DFT results

With DFT (PBEsol), we obtain for triclinic Gd$_{2}$Nb$_{2}$PO$_{7}$ (P1, no. 1) (near configuration) a lattice parameter a of 6.919 angstrom, a unit-cell parameter b of 6.870 angstrom, a c-axis length of 7.465 angstrom and a minimum P–P separation of 2.124 angstrom.
Calculations on a vanadium substitutional on Hf in hafnon (HfSiO$_{4}$) (with 25% vanadium) with hybrid DFT (HSE06) yield a lattice parameter a of 6.532 angstrom, a c-axis length of 5.897 angstrom, an average of the 8 shortest interatomic distances from the doping site of 2.115 angstrom and a per-atom volume change ΔV/V$_{0}$ of -2.811 %.
Calculations on a Ru substitutional on Sb in enargite-type Cu$_{3}$SbS$_{4}$ (on 1 of 4 sublattice sites) with DFT (r2SCAN) yield a lattice parameter a of 7.480 angstrom, a unit-cell parameter b of 6.487 angstrom, a c-axis length of 6.229 angstrom, an average of the 4 shortest interatomic distances from the doping site of 2.238 angstrom and a per-atom volume change ΔV/V$_{0}$ of -2.363 %.
Calculations on In3Al5N8 (Cm) with DFT (r2SCAN) yield a lattice parameter a of 12.02 angstrom, a unit-cell parameter b of 3.249 angstrom and a c-axis length of 11.38 angstrom.
With DFT (r2SCAN), we obtain for tetragonal ordered W$_{1.5}$Mo$_{0.5}$Cr (P4/mmm, no. 123) a lattice parameter a of 3.065 angstrom, a c-axis length of 9.192 angstrom, a ρ of 14.45 g/cm³, an average nearest-neighbor distance of 2.642 angstrom and a minimum interatomic distance of 2.630 angstrom.
With hybrid DFT (HSE06), we obtain for a Re substitutional on Ga (site 2 of 2) in monoclinic CaGa$_{4}$O$_{7}$ (C2/c, no. 15) (on 1 of 8 sublattice sites) a lattice parameter a of 13.23 angstrom, a unit-cell parameter b of 9.007 angstrom, a c-axis length of 5.741 angstrom, an average of the 4 shortest interatomic distances from the doping site of 1.948 angstrom and a per-atom volume change ΔV/V$_{0}$ of 1.032 %.
With DFT (r2SCAN), we obtain for an In substitutional on Hg (site 1 of 2) in monoclinic ordered Hg$_{0.4}$Zn$_{0.6}$Te (Cm, no. 8) (on 1 of 6 sublattice sites) a lattice parameter a of 14.82 angstrom, a unit-cell parameter b of 4.435 angstrom, a c-axis length of 11.00 angstrom, an average of the 4 shortest interatomic distances from the doping site of 2.853 angstrom and a per-atom volume change ΔV/V$_{0}$ of 1.228 %.
Calculations on a (110) film of Pt2Ag3 (about 9 Å thick ({210} on the underlying cubic axes)) with DFT (PBEsol) yield a lattice parameter a of 3.995 angstrom, a unit-cell parameter b of 8.922 angstrom, an average nearest-neighbor distance of 2.702 angstrom and a thickness excluding van der Waals radii of 7.769 angstrom.
Calculations on monoclinic Ag$_{2}$InSe$_{2}$S (Cc, no. 9) with DFT (r2SCAN) yield a lattice parameter a of 7.247 angstrom, a unit-cell parameter b of 12.66 angstrom, a c-axis length of 7.180 angstrom, a ρ of 5.521 g/cm³, an average nearest-neighbor distance of 2.512 angstrom and a conventional unit cell angle β of 108.1 °.
Calculations on monoclinic TiV$_{2}$NbO$_{8}$ (Pm, no. 6) with DFT (r2SCAN) yield a lattice parameter a of 6.063 angstrom, a unit-cell parameter b of 3.881 angstrom and a c-axis length of 8.649 angstrom.
Calculations on MnNi2Zn (Fm-3m) with DFT (PBEsol) yield a lattice parameter a of 5.687 angstrom.
With DFT (PBEsol), we obtain for triclinic Pd$_{8}$GaTe$_{2}$ (P$\bar{1}$, no. 2) a lattice parameter a of 4.251 angstrom, a unit-cell parameter b of 6.618 angstrom and a c-axis length of 7.309 angstrom.
With DFT (r2SCAN), we obtain for a H substitutional on O (site 4 of 5) in orthorhombic Sr$_{2}$Ta$_{2}$O$_{7}$ (Cmcm, no. 63) (on 1 of 28 sublattice sites) a lattice parameter a of 3.974 angstrom, a unit-cell parameter b of 27.21 angstrom, a c-axis length of 5.684 angstrom, an average of the 2 shortest interatomic distances from the doping site of 2.143 angstrom and a per-atom volume change ΔV/V$_{0}$ of -0.281 %.
Calculations on a Sb substitutional on Mg (site 2 of 2) in orthorhombic Mg$_{2}$ZnSn$_{5}$O$_{8}$ (Pmm2, no. 25) (on 1 of 4 sublattice sites) with r2SCAN+rVV10 yield a lattice parameter a of 5.388 angstrom, a unit-cell parameter b of 5.392 angstrom, a c-axis length of 9.276 angstrom, an average of the 4 shortest interatomic distances from the doping site of 2.072 angstrom and a per-atom volume change ΔV/V$_{0}$ of 2.479 %.
With hybrid DFT (HSE06), we obtain for tetragonal Mg$_{5}$ZnO$_{6}$ (P4/mmm, no. 123) a lattice parameter a of 2.981 angstrom and a c-axis length of 12.64 angstrom.
Calculations on orthorhombic CaBiO$_{2}$I (Cmcm, no. 63) with DFT (PBEsol) yield a lattice parameter a of 5.707 angstrom, a unit-cell parameter b of 13.06 angstrom, a c-axis length of 5.644 angstrom, a ρ of 6.441 g/cm³, an average nearest-neighbor distance of 2.506 angstrom and an average distance from I to its 22 nearest neighbors of 3.824 angstrom.
Calculations on rhombohedral PtAuAg$_{2}$ (R$\bar{3}$m, no. 166) with DFT (r2SCAN) yield a lattice parameter a of 2.838 angstrom, a c-axis length of 28.69 angstrom, a ρ of 15.13 g/cm³, an average nearest-neighbor distance of 2.838 angstrom and an average distance from Ag to its 12 nearest neighbors of 2.868 angstrom.
Calculations on a S substitutional on O (site 3 of 4) in orthorhombic Bi$_{2}$Fe$_{4}$O$_{9}$ (Pbam, no. 55) (on 1 of 18 sublattice sites) with DFT (r2SCAN) (remark: not the ground state) yield a lattice parameter a of 8.200 angstrom, a unit-cell parameter b of 8.382 angstrom, a c-axis length of 6.148 angstrom, an average of the 3 shortest interatomic distances from the doping site of 2.413 angstrom and a per-atom volume change ΔV/V$_{0}$ of 2.663 %.
Calculations on EuNiGe3 (I4mm) with DFT (PBEsol) yield a lattice parameter a of 4.286 angstrom, a c-axis length of 9.723 angstrom, a ρ of 7.966 g/cm³, an average nearest-neighbor distance of 2.480 angstrom and a minimum interatomic distance of 2.291 angstrom. In experiments on it, a = 4.338, c = 9.895 Å (powder X-ray diffraction).
Calculations on monoclinic Ti$_{6}$C$_{3}$N$_{2}$ (C2/m, no. 12) with DFT (r2SCAN) yield a lattice parameter a of 5.276 angstrom, a unit-cell parameter b of 9.107 angstrom, a c-axis length of 5.238 angstrom, a ρ of 4.921 g/cm³, an average nearest-neighbor distance of 2.058 angstrom and a conventional unit cell angle β of 109.6 °.
With DFT (r2SCAN), we obtain for trigonal PdAu$_{3}$Ag$_{5}$Sn$_{3}$ (P3m1, no. 156) a lattice parameter a of 3.106 angstrom and a c-axis length of 27.60 angstrom.
Calculations on a W substitutional on Mo (14-fold site) in orthorhombic Mo$_{4}$Cr$_{3}$ (Cmmm, no. 65) (on 1 of 16 sublattice sites) with DFT (r2SCAN) yield a lattice parameter a of 4.802 angstrom, a unit-cell parameter b of 8.313 angstrom, a c-axis length of 4.910 angstrom, an average of the 14 shortest interatomic distances from the doping site of 2.805 angstrom and a per-atom volume change ΔV/V$_{0}$ of 0.118 %.
Calculations on a Cu substitutional on Fe (site 1 of 2) in tetragonal Fe$_{3}$Pd$_{5}$ (P4/mmm, no. 123) (with 8.33% copper) with DFT (PBEsol) yield a lattice parameter a of 2.701 angstrom, a c-axis length of 14.87 angstrom, an average of the 12 shortest interatomic distances from the doping site of 2.634 angstrom and a per-atom volume change ΔV/V$_{0}$ of -0.107 %.
With DFT (r2SCAN), we obtain for tetragonal Au$_{5}$SiSb (P4/mmm, no. 123) a lattice parameter a of 4.322 angstrom and a c-axis length of 7.047 angstrom.
With DFT (PBEsol), we obtain for a Ru substitutional on Fe (site 5 of 5) in trigonal Fe$_{5}$Co$_{7}$ (P3m1, no. 156) (with 20% ruthenium) (remark: doubtful) a lattice parameter a of 2.488 angstrom, a c-axis length of 23.96 angstrom, an average of the 12 shortest interatomic distances from the doping site of 2.509 angstrom and a per-atom volume change ΔV/V$_{0}$ of 4.127 %.
With DFT (PBEsol), we obtain for a (100) slab of BaAuSn (~10 Å thick, indexed on the ordered crystal's axes) a lattice parameter a of 8.135 angstrom, a unit-cell parameter b of 8.395 angstrom, an average nearest-neighbor distance of 2.969 angstrom and a thickness excluding van der Waals radii of 7.753 angstrom.
With DFT (PBEsol), we obtain for monoclinic BiSbTe$_{3}$ (C2/m, no. 12) a lattice parameter a of 19.21 angstrom, a unit-cell parameter b of 4.333 angstrom, a c-axis length of 7.812 angstrom and a conventional unit cell angle β of 97.49 °.
With r2SCAN+D3(BJ), we obtain for a P substitutional on Se (site 2 of 4) in trigonal In$_{2}$GaSe$_{2}$S (P3m1, no. 156) (on 1 of 16 sublattice sites) a lattice parameter a of 3.892 angstrom, a c-axis length of 24.36 angstrom, an average of the 3 shortest interatomic distances from the doping site of 2.479 angstrom and a per-atom volume change ΔV/V$_{0}$ of -0.535 %.
With DFT (r2SCAN), we obtain for a Sc substitutional on Cr (12-fold site) in cubic Cr$_{23}$C$_{6}$ (Fm$\bar{3}$m, no. 225) (on 1 of 23 sublattice sites) a lattice parameter a of 10.55 angstrom, an average of the 12 shortest interatomic distances from the doping site of 2.637 angstrom and a per-atom volume change ΔV/V$_{0}$ of 2.082 %.
Calculations on a Ga substitutional on Ag in α-AgAlO$_{2}$ (on 1 of 7 sublattice sites) with DFT (r2SCAN) yield a lattice parameter a of 2.871 angstrom, a c-axis length of 18.48 angstrom, an average of the 2 shortest interatomic distances from the doping site of 2.168 angstrom and a per-atom volume change ΔV/V$_{0}$ of -0.020 %.
With DFT (r2SCAN), we obtain for a Sn substitutional on B in wurtzite BP (on 1 of 36 sublattice sites) a lattice parameter a of 3.221 angstrom, a c-axis length of 5.330 angstrom, an average of the 4 shortest interatomic distances from the doping site of 2.334 angstrom and a per-atom volume change ΔV/V$_{0}$ of 2.575 %.
With DFT (r2SCAN), we obtain for rhombohedral Li$_{2}$MgMnF$_{6}$ (R3, no. 146) a lattice parameter a of 5.100 angstrom and a c-axis length of 13.89 angstrom.